Simulation summary

[DFT-r2SCAN] Hg₂P₂O₇·2H₂O (#2): average volume per atom = 11.2 A^3/atom; vs experiment: volume 11.19 Å³/atom (diffraction)
[DFT-r2SCAN] Co₂PdPt₂ (#12): average volume per atom = 13.8 A^3/atom
[r2SCAN+U] Y2NiMnO6 (C2/m): average volume per atom = 10.9 A^3/atom
[DFT-r2SCAN] SrCo₂Al₅ (#71): average volume per atom = 17.5 A^3/atom
[DFT-r2SCAN] Ba4PtAg (P4/mmm): average volume per atom = 40.5 A^3/atom
[DFT-r2SCAN] ordered Hf₀.₅Ti₁.₅Mn (#123): average volume per atom = 16.3 A^3/atom
[r2SCAN+rVV10] C₉H₁₃Cl₂CoNS₂ (#2): average volume per atom = 10.8 A^3/atom
[r2SCAN+rVV10] MgGe₂Br₆ (#12): average volume per atom = 28.5 A^3/atom
[DFT-r2SCAN] MgZr₂Ni₉ (#123): average volume per atom = 12.4 A^3/atom
[DFT-r2SCAN] Rb₂SmTmO₄ (#10): average volume per atom = 17.3 A^3/atom
[DFT-r2SCAN] CaRhZnGa₂ (#119): average volume per atom = 18.2 A^3/atom
[DFT-r2SCAN] HfZrTiNi₃PdAs₄ (#6): average volume per atom = 16.2 A^3/atom
[r2SCAN+U+rVV10] CrCl₃·6H₂O (#15): average volume per atom = 10.3 A^3/atom; vs experiment: CrH12Cl3O6 (R-3c): volume 11.10 Å³/atom (diffraction)
[DFT-r2SCAN] Sc2Pt2In (Immm): average volume per atom = 19.3 A^3/atom
[DFT-r2SCAN] Fe₅Sn (#65): average volume per atom = 13.2 A^3/atom
[DFT-r2SCAN] Fe₃Co₄ (#8): average volume per atom = 11.3 A^3/atom
[DFT-r2SCAN] Hf2Co3Al (P63/mmc): average volume per atom = 13.9 A^3/atom
[DFT-r2SCAN] Zr₂Ni₂Rh₄B (#139): average volume per atom = 13.6 A^3/atom
[DFT-r2SCAN] La2Rh4AuAs3 (P-4m2): average volume per atom = 18.9 A^3/atom
[DFT-r2SCAN] YPd₄Au₇ (#2): average volume per atom = 17.2 A^3/atom
[r2SCAN+U] Cs₂ThPu₃O₁₂ (#148): average volume per atom = 19.9 A^3/atom
[DFT-r2SCAN] Pd5PtIn2 (Pbam): average volume per atom = 16.0 A^3/atom
[DFT-r2SCAN] Ca₂Pt₃GaSi₄ (#115): average volume per atom = 17.5 A^3/atom
[DFT-r2SCAN] CuIn₂S₄ (#227): average volume per atom = 20.8 A^3/atom
[DFT-r2SCAN] Sc5Ge2 (C2/c): average volume per atom = 21.8 A^3/atom
[DFT-r2SCAN] Cs₆Hg₂Cl (#14): average volume per atom = 66.3 A^3/atom
[r2SCAN+rVV10] Rb₂CaBe₂Se₄ (#12): average volume per atom = 25.3 A^3/atom
[DFT-r2SCAN] Zr4IrZn (I422): average volume per atom = 19.9 A^3/atom
[r2SCAN+U] PuZrF₇ (#4): average volume per atom = 16.9 A^3/atom
[r2SCAN+rVV10] La₂MgN₂I₂ (#139): average volume per atom = 24.0 A^3/atom
[r2SCAN+rVV10] K2NdErTe4 (P2/m): average volume per atom = 35.6 A^3/atom
[r2SCAN+rVV10] Ba₃Sn₄P₆ (#11): average volume per atom = 28.8 A^3/atom